Calculated properties

| crystal | space group | case | theory | remark | result | lab value |
|---|---|---|---|---|---|---|
| ErTlS$_{2}$ | R-3m, #166 | - | DFT-r2SCAN | - | volume 25.7 Å³/atom | volume = 25.43 Å³/atom (diffraction) |
| KSbF$_{6}$ | Fm-3m, #225 | +0.5% uniaxial deformation along [001] | DFT (LDA) | - | volume 21.2 Å³/atom | - |
| Al$_{2}$NP | R3m, #160 | - | rSCAN | - | calculated band gap 0.00 eV | - |
| HfMoSi$_{3}$C$_{5}$ | P3m1, #156 | - | SCAN+rVV10 | - | formation energy -0.04 eV/atom | - |
| Re$_{3}$Se$_{2}$Te$_{4}$ | P-6m2, #187 | - | r2SCAN+SOC | - | density of states within about 0.2 eV of the Fermi level 0.562 states/eV per atom; largest spin moment on one atom 0.941 μB; largest orbital moment on one atom, in size 0.086 μB | - |
| TiZr$_{2}$S$_{5}$Se | Cm, #8 | (001) in-plane biaxial strain of -1.5% | r2SCAN+D3(BJ) | - | volume 21.6 Å³/atom | - |
| C6H22Br4N2Sn | P-1 | at 4 GPa | HSE06+D3(BJ) | - | volume 9.4 Å³/atom | - |
| MgV$_{2}$O$_{5}$ | Cmcm, #63 | shear strain of +3.38% between the [001] and [100] directions | PBEsol+DMFT | - | largest lasting moment of a d shell in the paramagnet 1.016 μB; largest instantaneous moment of a d shell 1.593 μB | - |
| B$_{5}$PBi$_{2}$Sb$_{2}$ | I-4m2, #119 | - | PET-OMAD-S (machine-learned potential) | - | volume 17.3 Å³/atom | - |
| In$_{2}$BN$_{2}$Sb | P3m1, #156 | - | DFT-HSE06 | doubtful: it includes the strain energy of another functional's geometry | formation energy 0.30 eV/atom | - |
| MnCoGe | P6$_{3}$/mmc, #194 | - | MACE-MPA-0 (machine-learned potential) | - | formation energy -0.22 eV/atom | - |
| Sn2SiGe2 | R3m | - | PET-OMAD-S (machine-learned potential) | - | volume 26.6 Å³/atom | - |